Zn₄S₂SeTe (space group I-4); optB88-vdW; theoretical largest energy gap near the Fermi level 1.620 eV; theoretical E_gap (HOMO-LUMO) 1.620 eV
Cd₃HgZn₂Te₆ (space group P1), Br incorporated on the Te sublattice (site 6 of 6), sublattice concentration 1/18; LDA; theoretical largest energy gap near the Fermi level 0.401 eV; theoretical E_gap (HOMO-LUMO) 0.000 eV
Ga₈PAs₅Sb₂ (space group Pmm2), Ge incorporated on the As sublattice (site 2 of 3), sublattice concentration 1/10; HSE06; theoretical largest energy gap near the Fermi level 0.846 eV; theoretical E_gap (HOMO-LUMO) 0.000 eV
Pb8S5SeTe2 (space group P2/m), neutral Se-on-Pb antisite (next to 4 S and 2 Te), 32-atom cell; HSE06; theoretical largest energy gap near the Fermi level 0.964 eV; theoretical E_gap (HOMO-LUMO) 0.964 eV
Mg₂Cd₂SeTe₃ (space group R3m), neutral Se self-interstitial, 32 atoms per supercell; HSE06; theoretical largest energy gap near the Fermi level 1.584 eV; theoretical E_gap (HOMO-LUMO) 1.584 eV
RbAgSiF₆ (space group P312); HSE06; theoretical largest energy gap near the Fermi level 5.375 eV; theoretical E_gap (HOMO-LUMO) 5.375 eV
trirutile Ta₂VO₆, Sc incorporated on the vanadium sublattice, sublattice concentration 1/4; HSE06 (remark: not the ground state); theoretical largest energy gap near the Fermi level 1.013 eV; theoretical E_gap (HOMO-LUMO) 0.000 eV; maximum atom-resolved spin moment 2.563 μ_B
Hf3GeO8 (space group P2/m), neutral Hf vacancy (site 1 of 2), 24-atom cell; sX-LDA; theoretical largest energy gap near the Fermi level 2.701 eV; theoretical E_gap (HOMO-LUMO) 2.701 eV; net spin magnetisation per cell 4 μ_B; maximum atom-resolved spin moment 0.856 μ_B
Hf₃Ti₂S₂Se₈ (space group P3m1), neutral missing Ti atom (next to 6 Se), 45 atoms per supercell; HSE06+D3(BJ); theoretical largest energy gap near the Fermi level 0.578 eV; theoretical E_gap (HOMO-LUMO) 0.578 eV
Ba3MgFe2O9 (space group P-3m1), Ru substituting for Fe, 1 in 6; HISS; theoretical largest energy gap near the Fermi level 1.580 eV; theoretical E_gap (HOMO-LUMO) 1.580 eV; net spin magnetisation per cell 0.000 μ_B; maximum atom-resolved spin moment 2.940 μ_B
InGaZnO4 (space group Cmcm); r2SCAN; theoretical largest energy gap near the Fermi level 1.590 eV; theoretical E_gap (HOMO-LUMO) 1.590 eV [experiment: InGaZnO4 (R-3m): band gap = 3.5 eV (single crystal)]
LiNbO3-type magnesium metatitanate; SCAN0; theoretical largest energy gap near the Fermi level 6.141 eV; theoretical E_gap (HOMO-LUMO) 6.141 eV [experiment: MgTiO3 (geikielite, R-3): band gap = 3.7 eV]
HgIn2S4 (space group I41/amd), neutral In vacancy, 28-atom cell; r2SCAN; theoretical largest energy gap near the Fermi level 0.442 eV; theoretical E_gap (HOMO-LUMO) 0.000 eV [experiment: undoped HgIn2S4 (spinel, Fd-3m): band gap = 2.0 eV]
chalcopyrite copper aluminum sulfide, B incorporated on the Al sublattice, doped with 25% boron; PBEsol; theoretical largest energy gap near the Fermi level 1.777 eV; theoretical E_gap (HOMO-LUMO) 1.777 eV [experiment: undoped CuAlS2 (chalcopyrite, I-42d): band gap = 3.5 eV (direct)]
indium vanadate-V, P incorporated on the O sublattice (2-fold site), doped with 3.12% phosphorus; HSE06 (remark: doubtful: the cells may differ in a second way, such as a distortion that only some of them made, so their differences needn't come from the stated change); theoretical largest energy gap near the Fermi level 1.716 eV; theoretical E_gap (HOMO-LUMO) 1.716 eV
titanium trisulfide (TiS₃) (space group P2₁/m), Ca incorporated on the Ti sublattice, sublattice concentration 1/8; LDA; theoretical largest energy gap near the Fermi level 0.231 eV; theoretical E_gap (HOMO-LUMO) 0.231 eV [experiment: undoped TiS3 (P21/m): band gap = 1.3 eV]
La2S3 (space group C2/m), Bi substituting for S (site 2 of 2), 5.56% Bi; PBEsol (remark: doubtful); theoretical largest energy gap near the Fermi level 0.400 eV [experiment: undoped La2S3 (phase not stated): band gap = 2.8 eV]
Ga₅Al₂Sb₇ (space group I-4m2), Te incorporated on the Sb sublattice (site 4 of 4), sublattice concentration 1/14; HSE06; theoretical largest energy gap near the Fermi level 0.865 eV; theoretical E_gap (HOMO-LUMO) 0.000 eV
potassium pentaselenide (K₂Se₅) (space group C2/m), neutral missing Se atom (5-fold site), 28 atoms per supercell; EV93; theoretical largest energy gap near the Fermi level 1.193 eV; theoretical E_gap (HOMO-LUMO) 1.193 eV
chalcopyrite copper gallium telluride, As incorporated on the Ga sublattice, doped with 25% arsenic; HSE06; theoretical largest energy gap near the Fermi level 0.835 eV; theoretical E_gap (HOMO-LUMO) 0.835 eV [experiment: undoped CuGaTe2 (I-42d): band gap = 1.24 eV (at about 300 K)]
double perovskite Cs₂NaInBr₆, neutral O interstitial, 30 atoms per supercell; HSE06; theoretical largest energy gap near the Fermi level 3.219 eV; theoretical E_gap (HOMO-LUMO) 3.219 eV
BaNi₂As₂O₈ (space group R-3); RS-DDH; theoretical largest energy gap near the Fermi level 5.291 eV; theoretical E_gap (HOMO-LUMO) 5.291 eV; maximum atom-resolved spin moment 1.751 μ_B [experiment: ordered moment = 2 μB (for Ni, 4.2 K, neutron diffraction)]
RbGeO₆I (space group P312), neutral Ge self-interstitial, 27 atoms per supercell; PBEsol; theoretical largest energy gap near the Fermi level 1.756 eV; theoretical E_gap (HOMO-LUMO) 1.756 eV
YSc₂AlN₄ (space group R-3m), neutral Al antisite on the Sc site, 32 atoms per supercell; MGGAC; theoretical largest energy gap near the Fermi level 0.936 eV; theoretical E_gap (HOMO-LUMO) 0.936 eV
Ga₃Al₃P₄As₂ (space group P3m1), neutral missing Al atom (site 3 of 3), 48 atoms per supercell; r2SCAN (remark: doubtful: the moment doesn't fit the electron count, so bands are partly filled on this k-mesh); theoretical largest energy gap near the Fermi level 1.027 eV; theoretical E_gap (HOMO-LUMO) 0.000 eV
Ca₃Sn₂O₇ (space group Cmc2₁), S incorporated on the O sublattice (next to 2 Ca and 2 Sn), sublattice concentration 1/14; HSE06; theoretical largest energy gap near the Fermi level 3.503 eV; theoretical E_gap (HOMO-LUMO) 3.503 eV
rhombohedral BiFeO3 (space group R3c), Cr substituting for Fe, 1 in 6; vdW-DF-cx; theoretical largest energy gap near the Fermi level 0.577 eV; theoretical E_gap (HOMO-LUMO) 0.577 eV
scheelite-type calcium molybdate (space group I4₁/a); PBEsol; theoretical largest energy gap near the Fermi level 3.376 eV; theoretical E_gap (HOMO-LUMO) 3.376 eV [experiment: band gap = 4.5 eV (tetragonal scheelite, single crystal, optical absorption)]
AgCNS (space group Pnnm), Se incorporated on the S sublattice, doped with 25% selenium; RS-DDH; theoretical largest energy gap near the Fermi level 4.247 eV; theoretical E_gap (HOMO-LUMO) 4.247 eV [experiment: AgCNS (C2/c): band gap = 3.4 eV (powder, nanostructure, diffuse reflectance)]
Ti6Ga2O (space group Fm-3m); HSE06; theoretical largest energy gap near the Fermi level 0.322 eV; theoretical E_gap (HOMO-LUMO) 0.322 eV
Sc₂GaAl₂N₅ (space group R3m); r2SCANh; theoretical largest energy gap near the Fermi level 2.170 eV; theoretical E_gap (HOMO-LUMO) 2.170 eV
rocksalt lead(II) sulfide, Cu incorporated on the Pb sublattice, doped with 6.25% copper; TASK; theoretical largest energy gap near the Fermi level 1.309 eV; theoretical E_gap (HOMO-LUMO) 0.000 eV [experiment: undoped PbS (Fm-3m): band gap = 0.42 eV (300 K)]